Pd6WTa (Cmmm) was studied in GGA-PBEsol, where its longitudinal speed of sound in a polycrystal equals 5.264 km/s, its transverse speed of sound in a polycrystal equals 2.735 km/s and its elastic Debye temperature equals 371.8 K. calcium fluoride (CaF2) (Fm-3m) (+2% biaxial strain parallel to (110)) was studied in HSE, where its calculated smallest direct gap equals 9.432 eV. In the lab, unstrained CaF2 (Fm-3m) shows a smallest direct gap of 12.1 eV (far-UV reflectance). AuNa2Br (Fm-3m) was studied in vdW-DF-cx, where its mean electron effective mass equals 0.25 m_e. antiperovskite PbSr3O (Pm-3m) (+2% biaxial strain parallel to (110)) was studied in GGA-PBEsol, where its lowest optical phonon at the zone centre (negative if imaginary) equals 58.45 cm⁻¹. Within r2SCAN-L, HfHgCu4 (F-43m) is found to have a volume of 14.4 Å³/atom. Within MACE-MPA-0 (machine-learned potential), LaInTe2 (R3m) (remark: without LO-TO splitting) is found to have a highest zone-center phonon frequency of 131 cm-1. HfMoSn (I4/mmm) was studied in r²SCAN, where its lowest optical phonon at the zone centre (negative if imaginary) equals 74.36 cm⁻¹. Within rMS-RPBEl, AsSBr (P6_3mc) (remark: doubtful: it includes the strain energy of another functional's geometry) is found to have a formation energy of -0.11 eV/atom. AlZnFe (Fmm2) was studied in HSE, where its density of states within about 0.4 eV of the Fermi level equals 0.262 states/eV per atom, its spin polarisation near the Fermi level equals -20.89 % and its largest spin moment on one atom equals 2.270 μB. Within HSE, Ag3SF2 (C2/m) is found to have a density of states within about 0.4 eV of the Fermi level of 0.201 states/eV per atom. Within r²SCAN, SnCdCu2S2Te2 (Fmm2) is found to have a lattice constant a of 8.353 Å, a lattice constant b of 8.376 Å, a lattice constant c of 11.65 Å, a density of 5.522 g/cm³, a mean distance to the nearest neighbour of 2.451 Å and a shortest distance from Sn to its first shell of neighbours of 2.495 Å. Within HSE12, SnIn4 (C2/m) is found to have a calculated band gap of 0.00 eV.